Computed values

HfZnN2 (I-42d) was studied in DFT-PBEsol, where its V/N equals 13 Å3/atom.
cubic Hf3N4 (I-43d) (-1.5% uniaxial strain along [110]) was studied in DFT-r2SCAN, where its V/N equals 11 Å3/atom. When unstrained Hf3N4 (I-43d) is measured, the volume is 10.75 Å³/atom (diffraction).
CdHOF (Pmn21) was studied in DFT (LDA), where its V/N equals 11 Å3/atom.
B2AsN (P-4m2) was studied in DFT-r2SCAN, where its V/N equals 10 Å3/atom.
wurtzite ZnO (P63mc) was studied in AM05, where its V/N equals 12 Å3/atom. Experimentally, it has a volume of 11.90 Å³/atom (293 K, diffraction).
Within BEEF-vdW, LaFeO3 (Imma) is found to have a V/N of 12 Å3/atom. In the lab, LaFeO3 (Pnma) shows a volume of 12.10 Å³/atom (50 K, diffraction).
Within DFT-r2SCAN, W2HfC3 (P-3m1) is found to have a V/N of 11 Å3/atom.
Within PET-OMat-S (machine-learned potential), Ga4AgCuAs2Te4 (C222) is found to have a V/N of 28 Å3/atom.
V10NbTa (C2/m) was studied in DFT-HSE06, where its V/N equals 14 Å3/atom.
Within GAM, Pd8CuCo (Cmmm) (at 3 GPa) is found to have a V/N of 15 Å3/atom.
Ag3Rb3Sb2 (R-3m) was studied in PET-MAD-S 1.6 (machine-learned potential), where its V/N equals 34 Å3/atom.
Within PET-OMAD-S (machine-learned potential), WScMg2S5O (P1) is found to have a V/N of 18 Å3/atom.
Within DFT-PBEsol, ZnCdInPN4 (Pc) is found to have a V/N of 12 Å3/atom.
AgYS2 (Pmm2) was studied in DFT-PBEsol, where its V/N equals 20 Å3/atom.
Within DFT-HSE06, stannite-type CdCu2GeTe4 is found to have a V/N of 29 Å3/atom.
Ba4SiP (P4/mmm) was studied in MACE-MPA-0 (machine-learned potential), where its V/N equals 40 Å3/atom.
Rb2FrI2Br (Cm) was studied in PET-MAD-S 1.6 (machine-learned potential), where its V/N equals 51 Å3/atom.
Within DFT-r2SCAN, B2PAs (I-42d) ([110] axis strained uniaxially by -4.5%) is found to have a V/N of 12 Å3/atom.
GaVO4 (Cmcm) was studied in r²SCAN+D3(BJ)-ATM, where its V/N equals 11 Å3/atom.
Within DFT-r2SCAN, TiZnO3 (Pnma) is found to have a V/N of 10 Å3/atom.
Al3Nb (P4/mmm) was studied in PET-OMat-S (machine-learned potential), where its V/N equals 17 Å3/atom.
Within DFT-r2SCAN, BaPdSi3 (I4mm) is found to have a V/N of 20 Å3/atom.
rutile SnO2 (P42/mnm) (+0.75% biaxial strain in the (100) plane) was studied in DFT-r2SCAN, where its V/N equals 12 Å3/atom. Experiment gives unstrained SnO2 (P42/mnm) a volume of 11.92 Å³/atom (diffraction).
NiPt (R-3m) was studied in HISS, where its V/N equals 14 Å3/atom.